DFT-HSE06 gives tetragonal ZnCd4Se5 (I-4) a calculated band-gap energy of 1.62 eV.

DFT-PBEsol predicts that TaMoCN (P3m1) (+0.5% biaxial strain in the (0001) plane) has a cell volume per atom of 10.6 Å³/atom.

DFT-HSE06 predicts that B10N8AsP (C222) has a calculated band-gap energy of 1.06 eV.

DFT-r2SCAN predicts that tetragonal HgMgGe2P4 (I-4) (-1.2% [001] uniaxial strain) has a reciprocal of the direction-averaged inverse hole effective mass of 0.272 m0, a median optical excitation energy of 3.995 eV, an elastic strain energy of 0.615 meV per atom and an applied uniaxial stress (σ > 0 for tension) of -0.698 GPa.

DFT-HSE06 gives hexagonal InPt2 (P63/mmc) (under an applied pressure of 5 GPa) an electronic DOS in a window of about ±0.2 eV centered on the Fermi energy of 0.198 states/eV per atom.

DFT-HSE06 gives rhombohedral BiCaO3 (R-3) (remark: doubtful: it includes the strain energy of another functional's geometry) a ΔEf of -1.82 eV/atom.

DFT-r2SCAN predicts that rhombohedral Sn6AgCu (R-3) has an electronic DOS in a window of about ±0.2 eV centered on the Fermi energy of 0.427 states/eV per atom.

DFT-PBEsol gives hexagonal GaZr6P2 (P-62m) a ΔEf of -0.92 eV/atom.

vdW-DF3-opt1 gives monoclinic ScYO4 (Cm) (ε_biax = +0.5% in the (001) plane) a calculated lowest direct bandgap of 3.580 eV.

EAM (force field) gives monoclinic Ni7Ta (C2/m) a cell volume per atom of 11.4 Å³/atom.

r²SCANh predicts that tetragonal RuCaO4 (I41/amd) has a total magnetic moment per atom of 0.00 μB per atom.

DFT-HSE06 predicts that FeCo4Pt (F-43m) has an electronic DOS in a window of about ±0.2 eV centered on the Fermi energy of 0.504 states/eV per atom, a spin polarization ratio near the Fermi energy of -52.37 % and a largest on-site spin moment of 3.406 Bohr magnetons.

DFT (LDA) gives tetragonal Zn3Zr2Hf (I4/mmm) (I4/mmm configuration, 67% heteroatomic pairs) (remark: doubtful: it includes the strain energy of another functional's geometry) a relative energy E_rel (reference: P4/mmm ordering) of 1.129 meV per atom.

PET-OMat-S (machine-learned potential) gives rhombohedral Al4CuCo2Pt (R-3m) (remark: without LO-TO splitting) a top zone-centre optical mode of 325 1/cm.

PET-MAD-S 1.6+D3(BJ) (machine-learned potential) predicts that hexagonal BiPbRb (P63mc) has a C44 of 16.31 GPa, a Poisson's ratio νH in the Hill approximation of 0.258, a longitudinal sound velocity vl (polycrystalline) of 2.350 km/s, a transverse acoustic velocity vT in polycrystalline form of 1.343 km/s and a θD from elastic constants of 128.7 K.

PET-OMAD-S (machine-learned potential) gives tetragonal ScCs2Br5 (P4/mmm) a ΔEf of -1.94 eV/atom.

rev-vdW-DF2 predicts that trigonal Zr2HfSe6 (P-31c) has a cell volume per atom of 25.2 Å³/atom.

DFT (LDA) gives hexagonal BiCu2Ba2As (P-6m2) (P-6m2 configuration, 50% heteroatomic pairs) (remark: doubtful: it includes the strain energy of another functional's geometry) an energy per atom referenced to the P-6m2-ordered phase with 0% unlike pairs of -15.20 meV per atom.

HSE06+D3 predicts that triclinic NO2 (nitrogen dioxide) (P-1) (under an applied pressure of 6 GPa) has an a of 3.702 angstrom, a lattice parameter b of 3.676 angstrom, a unit cell dimension c of 4.792 angstrom, a theoretical density of 2.455 g/cm³, an average nearest-neighbour interatomic distance of 1.186 angstrom and a minimum first-shell coordination distance d_min of O of 1.185 angstrom. As measured, NO2 (solid, Im-3) at ambient pressure has a density of 1.979 g/cm³ (78 K).

PET-OMat-S (machine-learned potential) gives tetragonal InFe6Ge (P4/mmm) (remark: without LO-TO splitting) a top zone-centre optical mode of 267 1/cm.

mTASK predicts that cubic UCaBa2O6 (Fm-3m) has a calculated lowest direct bandgap of 2.822 eV.

PET-OMAD-S (machine-learned potential) predicts that orthorhombic WSn3N6 (Cmc21) has a min. optical phonon freq. at Γ (imag. as negative) of 55.71 1/cm.

GW (G0W0 from HSE06) gives tetragonal GeTe2 (germanium ditelluride) (P41212) a calculated band-gap energy of 1.30 eV. In the lab, GeTe2 (amorphous) shows an optical gap of 0.85 eV (film, as-deposited, 100 nm thick, Tauc plot).

PET-OMat-S (machine-learned potential) gives cubic Co (cobalt) (Im-3m) a cell volume per atom of 11.0 Å³/atom. In experiments on Co (Fm-3m), the volume is 11.13 Å³/atom (diffraction).